Crystal; Space group; Case; Method; Theoretical largest energy gap near the Fermi level [eV]; Theoretical gap between the highest occupied and lowest unoccupied levels [eV]; measured
β-BiI; C2/m; -; DFT (LDA); 0.596; 0.596; band gap = 0.09 eV (ARPES)
InGa2AlO6; R3; neutral Al-on-In antisite, 40-atom cell; HSE06@PBE; 4.345; 4.345; -
rock-salt CsBr; Fm-3m; -; PBE0; 6.247; 6.247; CsBr (Pm-3m): band gap = 7.3 eV
Al3BN4; P-42m; neutral lithium in an interstitial position, 32-atom simulation cell, +2.4% equibiaxial strain parallel to (001); DFT (r2SCAN); 1.518; 0.657; -
Zn2GaAl3O8; P1; neutral Ga-on-Al antisite (site 1 of 3), 28-atom cell; DFT (r2SCAN); 2.772; 2.772; -
MgSn2O4; Imma; -; DFT (LDA); 0.735; 0.735; -
Zn3S2Se; P3m1; -; HSE03; 2.591; 2.591; -
Cs3P2Cl9; P-3m1; As substituting for P, 1 in 4; HSE06@PBE; 2.999; 2.999; -